Simulation summary

InMg₁₅ (No. 187) by r2SCAN meta-GGA => bulk modulus K 41 GPa
LaRuC2 (Cmcm) by r2SCAN meta-GGA => bulk modulus K 159 GPa
WTiMgBa₃O₉ (No. 186) by r2SCAN meta-GGA => bulk modulus K 120 GPa
Y4BS3 (Cmmm) by r2SCAN meta-GGA => bulk modulus K 91 GPa
Al₃MnHf₃Ge₂ (No. 189) by r2SCAN meta-GGA => bulk modulus K 131 GPa
Pd5GeAs (P4/mmm) by r2SCAN meta-GGA => bulk modulus K 166 GPa
Al₆YSi₁₈O₂N₃₀ (No. 1) by r2SCAN meta-GGA => bulk modulus K 214 GPa
HfIn₃Y₃Te₈ (No. 166) by r2SCAN+rVV10 => bulk modulus K 28 GPa
Ba2Pt4Ga3Sn (P-4m2) by r2SCAN meta-GGA => bulk modulus K 93 GPa
Cs₂CdFeC₆N₆ (No. 225) by r2SCAN meta-GGA => bulk modulus K 54 GPa
AlPt₄Sr₂Si₃ (No. 115) by r2SCAN meta-GGA => bulk modulus K 123 GPa
Li2O2 (C2/m) by r2SCAN meta-GGA => bulk modulus K 73 GPa [experimental value: Li2O2 (P63/mmc): bulk modulus = 94.77 GPa (powder, synchrotron XRD in a diamond anvil cell to 57 GPa)]
MgRhAg (P3m1) by r2SCAN meta-GGA => bulk modulus K 121 GPa
Ca3Ag6Sn5 (Immm) by r2SCAN meta-GGA => bulk modulus K 64 GPa
Ga₂ZnNi₃ (No. 123) by r2SCAN meta-GGA => bulk modulus K 174 GPa
GaFeZnO₄ (No. 74) by r2SCAN+U => bulk modulus K 190 GPa